We ran vdW-DF3-opt2 on InSbS<sub>3</sub> (Cmc2<sub>1</sub>, no. 36) and found that its volume is 23.8 Å^3/atom.
We ran r²SCAN+D3(BJ)-ATM on ZrSe (P4/nmm, no. 129) and found that its volume is 20.4 Å^3/atom.
When Bi2Se3 (P21/m) (-4.5% biaxial strain in the (100) plane) is calculated with r2SCAN, the theoretical electronic band gap is 1.21 eV. When unstrained Bi2Se3 (trigonal layered, R-3m) is measured, the band gap is 0.2 eV (optical measurement).
When ThLiNTe (R-3m, no. 166) is calculated with r2SCAN, the harmonic mean of the directional hole effective masses is 0.624 m_0.
We ran AM05 on Zn<sub>2</sub>PdY<sub>3</sub> (P4/mmm, no. 123) and found that its formation energy from the elements is -0.52 eV atom⁻¹.
We ran r²SCAN+D3(BJ)-ATM on Sr<sub>4</sub>AsBiO (I4mm, no. 107) (remark: doubtful) and found that its harmonic mean of the directional hole effective masses is 0.330 m_0.
When B19 PtV is calculated with MACE-MPA-0 (machine-learned potential), the volume is 14.3 Å^3/atom. Experiment gives PtV (P4/mmm) a volume of 14.08 Å³/atom (diffraction).
We ran PBEsol on MgI<sub>2</sub> (I-42d, no. 122) (remark: doubtful) and found that its cell parameter a is 6.389 Å.
When ordered K<sub>0.4</sub>Li<sub>0.6</sub>I (C2/m, no. 12) is calculated with HSE06, the cell parameter a is 15.64 Å, the b lattice parameter is 4.575 Å, the lattice parameter c is 11.10 Å, the mass density is 3.453 g/cm^3, the average nearest-neighbor distance is 2.949 Å and the conventional unit cell angle β is 117.3 deg.
We ran rVV10 on MnPb<sub>2</sub>O<sub>2</sub>Cl<sub>2</sub> (I4/mmm, no. 139) and found that its incompressibility is 54 GPa.
When ordered CuIn<sub>0.5</sub>Ga<sub>0.5</sub>SeTe (C2, no. 5) (biaxial ε<sub>∥</sub> = -1.5%, (001) plane) is calculated with PBEsol, the E<sub>strained</sub> − E<sub>unstrained</sub> is 3.769 meV atom⁻¹ and the average in-plane stress (σ<sub>xx</sub> + σ<sub>yy</sub>)/2 (tensile > 0) is -1.599 GPa.
When Mo<sub>2</sub>ZrTaP<sub>4</sub> (Amm2, no. 38) is calculated with AM05, the average DOS within approximately ±0.2 eV of the Fermi level is 0.311 states/eV per atom.
When Cu<sub>2</sub>ThSr<sub>2</sub>S<sub>5</sub> (C2/m, no. 12) is calculated with HISS+SOC, the average electron effective mass is 0.55 m_0.
We ran evGW0@r²SCAN on fluorite-type SrCl<sub>2</sub> and found that its theoretical direct gap E<sub>g</sub>,dir is 8.610 eV. Measurements on SrCl2 (Fm-3m) find a band gap of 7.5 eV (Cl K and L2).
We ran PET-MAD-S 1.6 (machine-learned potential) on PtPd<sub>2</sub>Nb (I4/mmm, no. 139) and found that its volume is 15.5 Å^3/atom.
We ran HSE06 on GaTa<sub>3</sub>C (Cmcm, no. 63) and found that its volume is 14.6 Å^3/atom.